DFT results

Q: What does PET-OMAD-S (machine-learned potential) give for LaPdIn [P-6m2] (remark: doubtful: it relaxed to a cell whose proportions differ from the given one's by over 8%)?
A: The lowest q = 0 optical phonon frequency ν_opt (minus sign if imaginary) is 72.02 cm-1.

Task: estimate the r2SCAN result for mitrofanovite Pt₃Te₄.
Answer: calculated energy band gap 0.00 eV
As measured, Pt3Te4 (R-3m) has a band gap of 0 eV (trigonal layered mitrofanovite, metallic, no gap).

Task: estimate the HSE06 result for Ga₂Au₂Pd₃ [#12] (-1% uniaxial strain along [001]).
Answer: calculated energy band gap 0.00 eV

Task: estimate the r2SCAN result for TiSc₂Ge [#63].
Answer: bulk modulus B 85 GPa

Task: estimate the WC result for Ni₂Ca₅Sr₃S₁₂ [#155].
Answer: calculated E_g^dir 0.356 eV

Task: estimate the r2SCAN result for CuNd₂O₄ [#139] (on the lattice of Dy2CuO4).
Answer: net spin moment 0.82 μB per atom

Q: What does rVV10 give for 2H-MoTe₂ (+4.5% shear strain between [11-20] and [0001])?
A: The calculated energy band gap is 0.67 eV.
Experimentally, unstrained MoTe2 (2H, P63/mmc) has a band gap of 0.88 eV (300 K, infrared measurement at ambient conditions).

Q: What does MGGAC give for C10H6Cl2N2S2 [P-1] (at 1 GPa)?
A: The calculated energy band gap is 2.94 eV.